How well do first-principles methods describe Tl2Hg3S4 (C2/c)?

Band gap. Measurements give 2.05 eV (optical gap, at an unstated temperature). Calculations give 2.55 eV with mTASK, on the r²SCAN+rVV10 structure, 1.41 eV with rev-vdW-DF2, 1.25 eV with LDA, 1.38 eV with PBEsol, 2.23 eV with HSE06 with spin-orbit coupling, on the r²SCAN+rVV10 structure, 2.32 eV with HSE06, 1.66 eV with revTPSS, 1.42 eV with optB88-vdW, 2.48 eV with G₀W₀@r²SCAN, on the r²SCAN+rVV10 structure, 1.60 eV with OFR2, 1.84 eV with PBEsol with ACBN0's U's, on the r²SCAN+rVV10 structure, 2.10 eV with LAK, 3.16 eV with PBE0 and 2.32 eV with HSE06, on the r²SCAN+rVV10 structure.

Volume. In the lab it is 25.07 Å³/atom (293 K, diffraction). Calculations give 26.74 Å³/atom with SCAN, 25.79 Å³/atom with revTPSS, 26.01 Å³/atom with r²SCAN+D4, 28.69 Å³/atom with HSE06, 26.87 Å³/atom with r2SCAN, 30 Å³/atom with LAK, 25.77 Å³/atom with PBE+D3, 25.7 Å³/atom with r²SCAN+D3, 28.43 Å³/atom with PBE0, 26.27 Å³/atom with rev-vdW-DF2, 25.15 Å³/atom with PBEsol, 23.63 Å³/atom with LDA, 25.9 Å³/atom with vdW-DF3-opt2 and 27.04 Å³/atom with rVV10.